First-principles data

CoNi14In7 (space group Cm) by r²SCAN -> mean atomic volume 13.8 Å^3/atom
CNb2Sn MAX phase (space group No. 194) by r²SCAN -> mean atomic volume 15.9 Å^3/atom
orthorhombic Cl4NaNi (space group No. 43) by r²SCAN -> mean atomic volume 22.5 Å^3/atom
rhombohedral AsCl9S13 (space group No. 146) by r²SCAN+D4 -> mean atomic volume 27.0 Å^3/atom
O3-type NaS2V by r²SCAN -> mean atomic volume 18.0 Å^3/atom [lab value: NaS2V (R3m): volume 16.98 Å³/atom (diffraction)]
monoclinic C2CaN2Pt (space group No. 11) by r²SCAN -> mean atomic volume 17.2 Å^3/atom
orthorhombic ClF5Sc2 (space group No. 65) by r²SCAN+rVV10 -> mean atomic volume 20.4 Å^3/atom
NaYMgSe3 (space group R3m) by r²SCAN+rVV10 -> mean atomic volume 25.6 Å^3/atom